DFT-LDA run on RuCo3Ag2 [Pmmm], on the lattice of RuCo3Ni2 finished: theoretical band gap = 0.00 eV
GGA-PBE run on CuAl5 [P-3m1], on the lattice of TiAl5 finished: theoretical band gap = 0.00 eV
PBE0 run on ordered Hg0.5Cd0.5Se0.5Te0.5 [P3m1] finished: theoretical band gap = 1.13 eV
RPBE run on KYHf2O6 [Amm2] finished: theoretical band gap = 3.98 eV
PBE0@PBE run on K2NiF4-type Ba2SnO4, +3% biaxial strain in the (110) plane finished: theoretical band gap = 4.80 eV
GGA-PBE run on B1 LiBr, +5.4% shear strain between [001] and [110] finished: theoretical band gap = 4.74 eV; vs measured: unstrained LiBr (Fm-3m): band gap 7.6 eV
rSCAN run on PtPdNi2Ge4 [Pm], +2% biaxial strain in the (001) plane finished: theoretical band gap = 0.00 eV
HSE06@PBE run on Bi2Al2As3Br3, two-dimensional structure finished: theoretical band gap = 1.50 eV